Within HSE06 hybrid DFT, ordered Cd$_{0.5}$Zn$_{0.5}$S$_{0.25}$Se$_{0.75}$ (R3m) is found to have a calculated E$_g$ of 1.6 eV.
AlSr$_3$O$_4$F (I4/mcm) was studied in DD-r²SCANH, where its calculated E$_g$ equals 7.7 eV.
Measurements on BAs (cubic (zinc blende), F-43m) find a band gap of 1.82 eV (single crystal, 300 K, UV-visible absorption). Within HSE06 hybrid DFT, rock-salt BAs is found to have a calculated E$_g$ of 0.0 eV.
As measured, unstrained CdSiAs2 (I-42d) has a band gap of 1.6 eV. chalcopyrite CdSiAs$_2$ (I$\bar{4}$2d) (biaxially strained by +2% in the (100) plane, cell otherwise fixed) was studied in mBEEF, where its calculated E$_g$ equals 0.9 eV.
ordered CaIn$_{0.5}$Ga$_{0.5}$N (P4mm) (P = 9 GPa) was studied in DFT (PBEsol), where its calculated E$_g$ equals 0.0 eV.
Within DFT-LDA, WNbS2TeSe (Pm) is found to have a calculated E$_g$ of 0.0 eV.
Al$_3$NAs$_2$ (I$\bar{4}$m2) (+3% (001) biaxial strain) was studied in HSE06 hybrid DFT, where its calculated E$_g$ equals 1.4 eV.
ScRbS$_2$ (P6$_3$/mmc) (same cell size and shape as CsScS$_2$) was studied in r²SCANh, where its calculated E$_g$ equals 2.8 eV.
Within r²SCAN+rVV10, Y2Pt2Ag (Immm) (on the lattice of Y2Pt2Cu) is found to have a calculated E$_g$ of 0.0 eV.
LaSiAl$_3$ (I4mm) was studied in HSE06 hybrid DFT, where its calculated E$_g$ equals 0.0 eV.
Within DFT (PBEsol), Cd$_2$SnRb$_2$Te$_4$ (C2/m) is found to have a calculated E$_g$ of 0.9 eV.
Within DFT (PBEsol), Sc5Nb2O12 (C2/m) (-0.5% biaxial strain in the (100) plane) is found to have a calculated E$_g$ of 0.0 eV.
Ga4AsP2Sb (I-4) was studied in HSE06 hybrid DFT, where its calculated E$_g$ equals 1.5 eV.
When unstrained AlAgS2 (chalcopyrite, I-42d) is measured, the band gap is 3.13 eV. Within MN15-L, chalcopyrite AlAgS$_2$ (I$\bar{4}$2d) (uniaxial strain ε = +2% along [001]) is found to have a calculated E$_g$ of 2.8 eV.
Within HSE06 hybrid DFT, AuLiH$_2$ (R$\bar{3}$m) ([11$\bar{2}$0] axis strained by -3%, remaining dimensions unchanged) is found to have a calculated E$_g$ of 0.6 eV.
In the lab, AlCuSe2 (I-42d) shows a band gap of 2.67 eV (295 K). chalcopyrite AlCuSe$_2$ (I$\bar{4}$2d) was studied in TASK, where its calculated E$_g$ equals 2.4 eV.
ZrBaSb$_2$O$_8$ (P$\bar{3}$m1) was studied in HISS+SOC, where its calculated E$_g$ equals 5.4 eV.
GaHf$_3$Co$_4$ (Im$\bar{3}$m) was studied in HSE06 hybrid DFT, where its calculated E$_g$ equals 0.0 eV.
BeMg$_3$As$_2$O (P4/mmm) was studied in DFT (PBEsol), where its calculated E$_g$ equals 0.0 eV.
InSbTe3 (R3m) (+4.5% shear strain between [1-100] and [0001]) was studied in r²SCAN+D3(BJ) (remark: doubtful: the gap is so narrow that the bands may be crossed or inverted), where its calculated E$_g$ equals 0.0 eV.
GaBAs$_2$ (P3m1) (+2.4% (0001) biaxial strain) was studied in HSE03, where its calculated E$_g$ equals 0.5 eV.
Within HSE06 hybrid DFT, Mg2In2BrCl5 (I4/mmm) is found to have a calculated E$_g$ of 4.1 eV.
Ga$_4$In$_3$P$_4$As$_3$ (R3m) was studied in HSE06 hybrid DFT, where its calculated E$_g$ equals 0.8 eV.
Within HSE06 hybrid DFT, CdMg$_2$O$_3$ (Cmcm) is found to have a calculated E$_g$ of 2.6 eV.
Rb$_2$AsCl$_5$ (I4mm) was studied in M06-SX, where its calculated E$_g$ equals 4.4 eV.
Within WC, MgSr$_2$H$_6$ (P$\bar{3}$m1) is found to have a calculated E$_g$ of 2.6 eV.
Within optB88-vdW, AuRbCsCl (R3m) is found to have a calculated E$_g$ of 2.8 eV.
InTlCs$_2$I$_4$ (P2/m) was studied in DFT-LDA, where its calculated E$_g$ equals 2.1 eV.
Ni$_3$Mo (P6$_3$/mmc) was studied in HSEsol, where its calculated E$_g$ equals 0.0 eV.
Within PBEsol0, LaAcCs$_2$SeS$_3$ (Pm) is found to have a calculated E$_g$ of 3.9 eV.
Measurements on unstrained BaSi2 (phase not stated) find a band gap of 1.3 eV (approximate value). SrSi2-type BaSi$_2$ (biaxially strained by +2% in the (111) plane, cell otherwise fixed) was studied in SG4, where its calculated E$_g$ equals 0.0 eV.
Al$_3$Fe$_4$ (I4/mmm) (uniaxial strain ε = +4.5% along [001]) was studied in DFT (PBEsol), where its calculated E$_g$ equals 0.0 eV.